When ordered Hf$_{0.25}$Ti$_{0.75}$O$_2$ [#8] (-2.4% biaxial strain parallel to (001)) is calculated with PET-MAD-S 1.6+D3(BJ) (machine-learned potential), the strain-induced change in total energy is 15.72 meV atom⁻¹ and the direction-averaged in-plane stress σ$_{ip}$ (positive for tension) is -8.479 GPa.
We ran r2SCAN meta-GGA on HfVSi2 [Pmmm] and found that its volume per atom is 15.1 Å³ per atom.
We ran DFT (PBE) on ScInO$_3$ [#161] (+0.75% biaxial strain parallel to (10-10)) and found that its calculated bandgap energy is 2.83 eV.
We ran rVV10 on ordered CdS$_{0.5}$Se$_{0.5}$ [#129] and found that its volume per atom is 22.6 Å³ per atom.
When LaYAl$_2$O$_6$ [#121] (-3% [001] uniaxial strain) is calculated with DFT (PBEsol), the m$_e$* is 0.62 mₑ.
When MgV$_2$O$_6$ [#12] (+1.6% [100] uniaxial strain) is calculated with DFT (PBEsol), the a is 10.04 Å, the unit-cell parameter b is 3.462 Å, the unit-cell parameter c is 6.973 Å, the density ρ is 3.072 g/cm3, the mean distance to the closest neighbouring atom is 1.736 Å and the d$_{min}$(Mg–first shell) is 2.028 Å. When MgV2O6 (monoclinic brannerite-type, C2/m) is measured, a = 9.296, b = 3.5, c = 6.741 Å (powder XRD, on the paper's own axes).
When Ca$_2$Co$_2$O$_5$ [#55] is calculated with DFT-LDA, the magnetization M is 0.48 μB/atom.
We ran HSE06 hybrid DFT on a 2D slab of WSeS and found that its calculated bandgap energy is 2.13 eV.